## Ca2Ga2O5 in Ima2
HSE06 results
calculated direct band gap: 4.02 eV

## SrV3O7 in Pmmn
r²SCANh results
volume per atom: 13 Å3/atom
experiment: volume = 13.47 Å³/atom (298 K, diffraction)

## CuCdAlTe3 in Cm
derived from DFT (r²SCAN) results
energy gap Eg of the r²SCAN calculation used as input to G₀W₀: 1.01 eV

## AlGeS in Cmcm
HSE06 results
calculated bandgap: 0.8 eV

## GaV2O5 in P-1
r²SCAN+U results
bulk modulus: 210 GPa

## HfSiO4 in I41/amd
HSE06 results
calculated bandgap: 7.2 eV
experiment: HfSiO4 (amorphous): band gap = 6.0 eV

## MgHf2N3 in Pnma
r2SCAN results
magnetic moment per atom: 0.0 μB/atom

## MnFe2Co3 in P4/mmm
PBEsol results
largest local moment: 2.93 μ_B
magnetisation μ0M: 2.37 T
spin polarization ratio at the Fermi energy (absolute value): 26 %
FM stabilisation energy against the most favourable competing order: 102 meV per magnetic atom

## Cr5O12 in Pbcn
r²SCAN+U results
largest local moment: 2.33 μ_B
magnetisation μ0M: 0.00 T
FM stabilisation energy against the most favourable competing order: -12 meV per magnetic atom

## ZrTa3C4 in I4/mmm
r2SCAN results
modulus of rigidity: 222 GPa
Young's modulus: 538 GPa

## Mn2CoAl2B2 in Cmmm
r2SCAN results
magnetic moment per atom: 0.0 μB/atom

## Mg2TeO5 in C2/c
AFQMC on the volume (with the RPA's size correction) results
B0 (AFQMC): 140.1 GPa
AFQMC equilibrium volume: 11.05 Å3/atom
AFQMC volume correction: -0.3 %

## HfTiO4 in P-1
r²SCAN+DMFT at 600 K results
share of a single magnetic ion species in the poorer gap edge's states by dynamical mean field theory (DMFT): 0.00 %

## SrMoO3 in Imma, (112) surface
r2SCAN results
specific surface energy: 1.5 J/m2

## Fe3Ni in P4/mmm
PBEsol+DMFT at 600 K with a fixed double counting results
spectral weight on magnetic ions normalised to the total at the poorer edge of the DMFT energy gap, assigned 0 if there is no gap or a broad band sets it: 0.00 %

## CaAl2Si2-type BaCd2As2 in P-3m1
r²SCAN+rVV10 results
volume per atom: 27 Å3/atom